Calculated properties

Compound & Space group & Theory & Volume per atom [Å³ per atom] & lab value \\
\hline
Fr4As2S5 & Cm & r2SCAN+rVV10 & 39.0 & - \\
Ti$_4$Zn$_5$ & I4/mmm, no. 139 & DFT (r2SCAN) & 15.4 & - \\
HfN$_2$Zn & P3m1, no. 156 & DFT (r2SCAN) & 12.1 & - \\
Na2AcInS4 & Imma & DFT (r2SCAN) & 24.3 & - \\
Co$_2$PtZr$_8$ & C2/m, no. 12 & DFT (r2SCAN) & 20.1 & - \\
AgBr$_8$Pu$_2$Rb & P2/m, no. 10 & r2SCAN+rVV10 & 35.0 & - \\
AgBr$_6$PbTl$_2$ & P2$_1$/c, no. 14 & r2SCAN+rVV10 & 31.5 & - \\
Cu6MnWSe8 & P-4m2 & DFT (r2SCAN) & 21.8 & - \\
Cr2ZrO8 & Pmn21 & DFT (r2SCAN) & 17.3 & - \\
La4SnGeN & Cmcm & DFT (r2SCAN) & 29.2 & - \\
Al$_8$CaCu$_4$ & I4/mmm, no. 139 & DFT (r2SCAN) & 15.1 & - \\
La8P3Te3S & R-3m & r2SCAN+rVV10 & 31.6 & - \\
Mn$_4$Pd$_5$Pt & C2/m, no. 12 & DFT (r2SCAN) & 14.8 & - \\
C$_{30}$H$_{38}$N$_6$O$_4$ & P$\bar{1}$, no. 2 & r2SCAN+rVV10 & 8.5 & - \\
BaF$_8$Tl$_2$W & P$\bar{1}$, no. 2 & r2SCAN+U & 18.9 & - \\
CaF$_4$Zn & I4$_1$/amd, no. 141 & DFT (r2SCAN) & 14.6 & CaF4Zn (I41/a): volume = 13.00 Å³/atom (diffraction) \\